Calculated properties

Task: estimate the DFT-PBEsol result for fluorite-type SrCl2 [No. 225].
Answer: bulk modulus 38 GPa
Measurements on it find a bulk modulus of 36.81 GPa (fluorite, 298 K, adiabatic, from single-crystal constants, Brillouin scattering elastic constants).

Q: What does PET-OMAD-S (machine-learned potential) give for AlB2-type ScB2 [P6/mmm] (at 10 GPa)?
A: The shear modulus (Hill average) is 205.3 GPa, the Young's modulus (Hill average) is 464.4 GPa, the elastic constant C11 is 528.5 GPa, the elastic constant C12 is 66.16 GPa, the elastic constant C13 is 82.84 GPa and the elastic constant C33 is 384.7 GPa.
Experiment gives ScB2 (P6/mmm) at ambient pressure a Young's modulus of 480 GPa (experiment quoted from Levchenko et al.).

Task: estimate the PBE+D3 result for 3C-GaP (remark: doubtful).
Answer: volume 20.5 Å³/atom
As measured, it has a volume of 20.24 Å³/atom (diffraction).

Q: What does DFT-PBEsol give for NbW2CN2 [P-6m2]?
A: The resistivity times mean free path, ρλ (in the basal plane) is 12.12 10⁻¹⁶ Ω m², the resistivity times mean free path, ρλ (along c) is 12.97 10⁻¹⁶ Ω m², the Poisson's ratio (Hill average) is 0.232, the longitudinal speed of sound in a polycrystal is 7.329 km/s, the transverse speed of sound in a polycrystal is 4.331 km/s and the elastic Debye temperature is 656.5 K.

Q: What does DFT-PBEsol give for tetragonal ZrTiN2 [No. 129] (2/2 superlattice)?
A: The volume is 10.7 Å³/atom.

Q: What does DFT-r2SCAN give for tetragonal HfTa2C3 [No. 139]?
A: The resistivity times mean free path, ρλ (in the basal plane) is 9.562 10⁻¹⁶ Ω m², the resistivity times mean free path, ρλ (along c) is 8.655 10⁻¹⁶ Ω m², the Poisson's ratio (Hill average) is 0.206, the longitudinal speed of sound in a polycrystal is 6.613 km/s, the transverse speed of sound in a polycrystal is 4.023 km/s and the elastic Debye temperature is 586.1 K.

Q: What does optB88-vdW give for cubic NiMo [No. 221] (lattice fixed to that of WMo)?
A: The net moment is 0.00 μB/atom.

Task: estimate the DFT-PBE result for tetragonal LaMgBN [No. 129].
Answer: volume 15.9 Å³/atom

Task: estimate the DFT (LDA) result for cubic Hg4Te3S [No. 215].
Answer: energy of formation -0.17 eV/atom

Q: What does DFT-PBEsol give for rock-salt SrSe [Fm-3m] (+3% biaxial strain in the (001) plane)?
A: The density is 4.403 g/cm³, the mean distance to the nearest neighbour is 3.077 Å, the shortest distance from Sr to its first shell of neighbours is 3.077 Å, the longest distance from Sr to its first shell of neighbours is 3.195 Å and the strain normal to the (001) plane is -0.802 %.
In the lab, unstrained SrSe (rock-salt, Fm-3m) shows a density of 4.53 g/cm³ (calculated density).

Q: What does DFT-PBEsol give for tetragonal TiSiC2 [No. 115] (remark: doubtful: the gap is so narrow that the bands may be inverted)?
A: The mean electron mass is 0.44 m_e.

Task: estimate the PBEsol on HSE06 bands+SOC result for alpha-GaN (+0.8% (11-20) biaxial strain).
Answer: electron mobility at 300 K (mean over directions) 1683 cm²/(V s), electron mobility at 300 K (in the strained plane, on average) 1679 cm²/(V s), electron mobility at 300 K (normal to the strained plane) 1691 cm²/(V s), hole mobility at 300 K (mean over directions) 95.40 cm²/(V s), hole mobility at 300 K (in the strained plane, on average) 49.53 cm²/(V s) and hole mobility at 300 K (normal to the strained plane) 187.1 cm²/(V s)
When unstrained GaN (P63mc) is measured, the electron mobility is 900 cm²/(V s) (bulk). When unstrained GaN (wurtzite, P63mc) is measured, the hole mobility is 30 cm²/(V s).